DFT results

HSE predicts that Cs2RbTlCl4 (space group I4/mmm) (-2% uniaxial strain along [001]) has a theoretical smallest direct gap of 4.970 eV, an energy relative to the unstrained cell of 1.650 meV/atom and a uniaxial stress, positive in tension of -0.697 GPa.
DFT-LDA gives w-boron nitride (space group No. 186) (-2.4% uniaxial strain along [11-20]) a theoretical smallest direct gap of 7.964 eV. Measurements on BN (hexagonal (layered), P63/mmc) find a smallest direct gap of 6.42 eV (film, 300 K, photocurrent excitation spectroscopy).